Simulation summary

According to MACE-MPA-0+D3(BJ) (machine-learned potential), beta-InSe has a mean atomic volume of 30.4 A^3/atom. At the DFT-PBEsol level, NbTi2MoN4 (P4/mmm) (at 4 GPa) shows a mean atomic volume of 9.7 A^3/atom. At the DFT-PBE level, Sc2Fe2N3Cl3 (P-6m2, no. 187) (remark: not the ground state) shows a mean atomic volume of 15.9 A^3/atom. According to SevenNet-l3i5 (machine-learned potential), ordered GaP0.2As0.8 (R3m, no. 160) ((0001) in-plane biaxial strain of +1%) has a mean atomic volume of 23.4 A^3/atom. At the PET-OMat-S (machine-learned potential) level, Fe2OSe (Cmmm, no. 65) ((001) in-plane biaxial strain of +1%) shows a mean atomic volume of 15.9 A^3/atom. According to PBE+D3(BJ), In2Ga2SSe3 (P3m1) has a mean atomic volume of 26.2 A^3/atom. According to PET-MAD-S 1.6 (machine-learned potential), Ag2CuAl2 (Immm) (+0.5% biaxial strain in the (001) plane) has a mean atomic volume of 15.5 A^3/atom. At the DFT (r2SCAN) level, ordered In0.5Ga0.5As (R-3m, no. 166) shows a mean atomic volume of 20.9 A^3/atom. At the DFT-PBE level, TlZnLaMoO6 (F-43m, no. 216) shows a mean atomic volume of 13.0 A^3/atom. At the DFT (LDA) level, PbMoO3 (Pm-3m, no. 221) (at 20 GPa) shows a mean atomic volume of 11.3 A^3/atom. According to rigid-ion Morse (force field), MgCoO2 (Pmmm, no. 47) ((100) in-plane biaxial strain of -2%) has a mean atomic volume of 9.3 A^3/atom. In the lab, unstrained Cu2ZnSnSe4 (I-42m) shows a volume of 22.93 Å³/atom (diffraction). According to DFT (r2SCAN), Cu2ZnSnSe4 (I-42m) (-0.8% uniaxial strain along [100]) has a mean atomic volume of 23.1 A^3/atom. According to DFT (LDA), PbBi6S10 (R-3m, no. 166) has a mean atomic volume of 24.8 A^3/atom. According to DFT-PBEsol, AgTaP2 (R-3m, no. 166) has a mean atomic volume of 16.5 A^3/atom. At the PET-OMat-S (machine-learned potential) level, FePtNi2 (Pmma, no. 51) ((100) in-plane biaxial strain of +3%) shows a mean atomic volume of 12.9 A^3/atom. At the PET-OMat-S (machine-learned potential) level, AcN (P6_3mc, no. 186) ((0001) in-plane biaxial strain of -0.75%) shows a mean atomic volume of 25.1 A^3/atom.